First-principles data

Cu3Ti-type Cu3Sn, (100) slab, 4.3 Å film by r2SCAN+rVV10 -> density of states within about 0.2 eV of the Fermi energy 0.487 states/eV per atom
face-centered cubic Co by WC -> density of states within about 0.2 eV of the Fermi energy 1.186 states/eV per atom, Fermi velocity averaged over the Fermi surface 3.686 10⁵ m/s, DOS spin polarization near EF -73.29 %, largest single-site spin moment (m_max) 1.677 Bohr magnetons; vs measured: Co (cubic close-packed (fcc), nanocrystalline, Fm-3m): ordered moment = 1.8 μB (film, 21.6 nm, for Co, 300 K, SQUID magnetometry)
PtNiGe2 [Pmn21], (010) slab, 5.6 Å film by PW91 -> density of states within about 0.2 eV of the Fermi energy 0.592 states/eV per atom
B2 RuTi [Pm-3m] by DFT-PBEsol -> density of states within about 0.2 eV of the Fermi energy 0.254 states/eV per atom, Fermi velocity averaged over the Fermi surface 7.104 10⁵ m/s
alpha-WSi2, (001) slab, 15.6 Å film by DFT-PBEsol -> density of states within about 0.2 eV of the Fermi energy 0.365 states/eV per atom
Ag, slab cut parallel to the (001) plane, about 12 Å thick by revPBE -> density of states within about 0.2 eV of the Fermi energy 0.252 states/eV per atom
ordered PtSi0.5Ge0.5 [Pmc21] by DFT-PBE -> density of states within about 0.2 eV of the Fermi energy 0.246 states/eV per atom
L10 NiPt by DFT (LDA) -> density of states within about 0.2 eV of the Fermi energy 1.633 states/eV per atom, Fermi velocity averaged over the Fermi surface 2.967 10⁵ m/s, DOS spin polarization near EF -52.65 %, largest single-site spin moment (m_max) 0.728 Bohr magnetons; vs measured: Ni0.5Pt0.5 (alloy, Fm-3m): ordered moment = 0.28 μB (for Ni, magnetic diffuse neutron scattering)
SnSb, slab cut parallel to the (100) plane, about 15 Å thick by DFT-PBEsol (remark: doubtful: the average over energy may be far from the value at the Fermi level itself, and can even change the other way) -> density of states within about 0.2 eV of the Fermi energy 0.501 states/eV per atom
MoSi2C3 [Imm2] by DFT (LDA) -> density of states within about 0.2 eV of the Fermi energy 0.458 states/eV per atom
HfZrNbN3 [Imm2], (010) surface, 6.7 Å film by DFT (LDA) -> density of states within about 0.2 eV of the Fermi energy 0.322 states/eV per atom
NbReSi [P-62m], (10-10) slab, 11.8 Å film by DFT-PBEsol -> density of states within about 0.2 eV of the Fermi energy 0.514 states/eV per atom